Simulation summary

crystal & symmetry & case & method & remark & result & lab value \\
\hline
(11$\bar{2}$0) ordered Cd$_{0.5}$Zn$_{0.5}$S surface & R3m, #160 & thickness t = 5.9 Å & DFT-PBE & - & calculated band gap 2.13 eV & - \\
ReO3-type tungstic oxide & - & V$_\text{O}$ (q = 0), supercell size: 32 atoms & DFT-PBE & - & mean outward shift of the defect site's first shell of neighbours 0.105 Å; largest shift of a host atom 0.105 Å & - \\
SrFe$_{2}$P$_{4}$O$_{14}$ & P$\bar{1}$, #2 & Mn$_\text{Fe}$ (site 2 of 2), substituted fraction x = 1/4 & BLYP & not the ground state & net spin moment of the cell 19 μB; largest spin moment on one atom 4.024 μB & - \\
Ga2Al3P2As3 & Imm2 & (100) surface, 8.0 Å film & HSE06@PBE & - & ionization energy 5.77 eV & - \\
lead dibromide (PbBr$_{2}$) & P6$_{3}$mc, #186 & atomically thin sheet, 2-layer & HSE06@PBE & - & electron affinity 4.00 eV & - \\
ReMoS$_{2}$Se$_{2}$ & C2/m, #12 & atomically thin sheet, thickness 1 layer & optB86b-vdW & doubtful: it includes the strain energy of another functional's geometry & energy of formation -0.49 eV/atom & - \\
TiMoS$_{2}$Se$_{2}$ & P3m1, #156 & Ti$_\text{Mo}$ (q = 0), supercell size: 24 atoms & PBE+D3(BJ) & - & density of states within about 0.4 eV of the Fermi level 0.505 states/eV per atom & - \\
TaNbO$_{5}$ & Cm, #8 & V$_\text{Ta}$ (q = 0), supercell size: 28 atoms & DFT-PBE & doubtful & net spin moment of the cell 2.936 μB; largest spin moment on one atom 0.846 μB & - \\
tin tetrafluoride (SnF$_{4}$) & I4/mmm, #139 & In$_\text{Sn}$, substituted fraction x = 1/5 & r²SCAN+D3(BJ) & - & lattice constant a 4.073 Å; mean distance from the doped site to its 6 nearest neighbours 2.077 Å; change in volume per atom 2.112 % & - \\
TiTaAl6 & Cmmm & Nb substituting for Ta, 1 in 4 & DFT-PBE & - & substitution energy -0.38 eV & - \\
YFeNiSi$_{2}$ & I$\bar{4}$m2, #119 & - & DFT-PBEsol & - & volume 14.4 Å³/atom & - \\
(11$\bar{2}$0) ordered LiTa$_{0.5}$Nb$_{0.5}$O$_{3}$ surface & R$\bar{3}$, #148 & thickness t = 7.7 Å & DFT-PBE & doubtful: it includes the strain energy of another functional's geometry & surface energy 1.05 J/m2 & - \\
ordered Ta$_{0.5}$Nb$_{0.5}$As$_{0.5}$P$_{0.5}$ & Imm2, #44 & - & vdW-DF-cx & - & density of states within about 0.2 eV of the Fermi level 0.180 states/eV per atom & - \\
(010) WNbO$_{4}$ surface & Cmmm, #65 & thickness t = 3.5 Å & DFT-PBE & doubtful: it includes the strain energy of another functional's geometry & surface energy 1.25 J/m2 & - \\
L12 AuCu$_{3}$ & Pm$\bar{3}$m, #221 & - & MACE-MPA-0 (machine-learned potential) & - & volume 13.6 Å³/atom & volume 13.08 Å³/atom (diffraction) \\
(001) perovskite sodium magnesium fluoride surface & Pnma, #62 & thickness t = 5.4 Å & DFT (LDA) & - & calculated band gap 5.46 eV & - \\
Pd3PtTe4 & P-3m1 & - & DFT (LDA) & - & density of states within about 0.2 eV of the Fermi level 0.500 states/eV per atom & - \\
chalcopyrite silver aluminum diselenide & I$\bar{4}$2d, #122 & - & DFT (LDA) & - & volume 23.5 Å³/atom & volume 23.83 Å³/atom (diffraction) \\
rock salt lead(II) selenide & - & V$_\text{Se}$ (q = 0), Pb-rich environment, 32 atoms per supercell & DFT-PBEsol & doubtful & defect formation energy 1.25 eV & - \\
ordered Ta$_{0.2}$Nb$_{0.8}$N & P$\bar{6}$m2, #187 & Ti$_\text{Ta}$, substituted fraction x = 1/4 & DFT-PBEsol & - & density of states within about 0.4 eV of the Fermi level 0.214 states/eV per atom & - \\
cotunnite-type strontium hydride & - & - & DFT-PBEsol & - & calculated band gap 2.85 eV & - \\
wurtzite GaP & P63mc & (11-20) surface, 9.6 Å film & PBE+D3(BJ) & - & electron affinity 3.87 eV & GaP (F-43m): electron affinity 4 eV (300 K) \\
tantalum monocarbide (TaC) & - & slab cut parallel to the (001) plane, thickness: approx. 11 Å & DFT-PBEsol & - & density of states within about 0.2 eV of the Fermi level 0.360 states/eV per atom & - \\
(110) thortveitite-type indium disilicate surface & - & thickness t = 5.2 Å & DFT-PBEsol & - & ionization energy 7.30 eV & - \\
Ga$_{2}$AlPAs$_{2}$ & I$\bar{4}$m2, #119 & - & DFT-r2SCAN & - & calculated band gap 1.78 eV & - \\
(010) TiSnO$_{4}$ surface & Cmmm, #65 & thickness t = 6.7 Å & MACE-MPA-0 (machine-learned potential) & - & surface energy 0.60 J/m2 & - \\
(101) AuTl$_{2}$ surface & I4/mcm, #140 & thickness t = 11.1 Å & DFT-PBEsol & - & surface energy 0.44 J/m2 & - \\
α-tellurium dioxide & - & V$_\text{Te}$ (q = 0), supercell size: 24 atoms & DFT-PBEsol & - & calculated widest gap near the Fermi level 1.151 eV; calculated gap between filled and empty levels 1.151 eV & undoped TeO2 (α, P41212): optical gap 3.75 eV \\
(010) orthorhombic platinum silicide surface & - & thickness t = 7.2 Å & DFT-PBE & - & work function 4.80 eV & PtSi (Pnma): work function 4.97 eV \\
(11$\bar{2}$0) ordered Sn$_{0.25}$Si$_{0.75}$ surface & P3m1, #156 & H-terminated 6.0 Å slab & HSEsol & - & calculated band gap 2.68 eV & - \\
(11$\bar{2}$0) Ga$_{2}$NP surface & R3m, #160 & thickness t = 5.3 Å & DFT (LDA) & - & calculated band gap 0.59 eV & - \\
B20 ruthenium monosilicide & - & Ru$_\text{Si}$ (q = 0), supercell size: 32 atoms & DFT-PBEsol & - & mean outward shift of the defect site's first shell of neighbours -0.006 Å; largest shift of a host atom 0.258 Å & - \\